DFT results

crystal; space group; case; functional; remark; result; measured
Mo2Sn2Se3Te5; Cm; under 8 GPa; rev-vdW-DF2; -; density of states within about 0.4 eV of the Fermi level 0.512 states/eV per atom; -
NiCe; Cmcm; -; DFT (r2SCAN); -; formation energy -0.25 eV per atom; formation enthalpy = -60.6 kJ/mol (CrB type)
orthorhombic BaSiO3; -; under biaxial strain of -2.4% in the (100) plane; hybrid DFT (HSE06); -; calculated smallest direct gap 6.551 eV; -
HgLi2SiS2Se2; Aem2; -; PBE0; doubtful: it includes the strain energy of another functional's geometry; energy relative to the Fmm2 order -0.442 meV/atom; -
ordered Ta0.25Nb0.75B; Pm-3m; [110] axis strained uniaxially by +0.8%; DFT (PBEsol); -; volume 12.0 Å³ per atom; -
Mn2LaBaS5; P4/mmm; under 2 GPa; DFT (PBEsol); -; "density of states within about 0.2 eV of the Fermi level 0.414 states/eV per atom; spin polarisation near the Fermi level -23.73 %; largest spin moment on one atom 3.541 μB; magnetocrystalline anisotropy (positive for an easy axis) 0.012 meV/atom; magnetocrystalline anisotropy per volume (positive for an easy axis) 0.097 MJ/m³; orbital moment of the most magnetic element 0.007 μB"; -
B20 MnSi; P213; -; r2SCAN+rVV10; -; volume 11.8 Å³ per atom; volume = 11.82 Å³/atom (diffraction)
Ga3Zn4CuY2; P-4m2; under biaxial strain of -1% in the (100) plane; DFT (r2SCAN); doubtful; density of states within about 0.2 eV of the Fermi level 0.305 states/eV per atom; -
beta-GaSe; -; [0001] axis strained uniaxially by -1%; r2SCAN+D3(BJ); -; "onset of strong absorption (10 per μm) 3.127 eV; reflectance at 589 nm 24.99 %; refractive index at 589 nm 2.998; extinction coefficient at 589 nm 0.049; refractive index at 193 nm 1.846; extinction coefficient at 193 nm 2.028"; unstrained GaSe (phase not stated): refractive index = 2.75 (single crystal, at 1547 nm)
ZnCaSrS3; Cmcm; -; PET-MAD-S 1.6 (machine-learned potential); -; volume 23.3 Å³ per atom; -
Zr4N2O5; I4cm; -2% biaxial strain in the (110) plane; DD-r2SCANH; -; calculated smallest direct gap 4.080 eV; -
MnFeCo3Ni3; P4mm; +3.6% biaxial strain in the (001) plane, other dimensions held; SCAN; -; "density of states within about 0.2 eV of the Fermi level 0.668 states/eV per atom; spin polarisation near the Fermi level -57.89 %; largest spin moment on one atom 3.540 μB"; -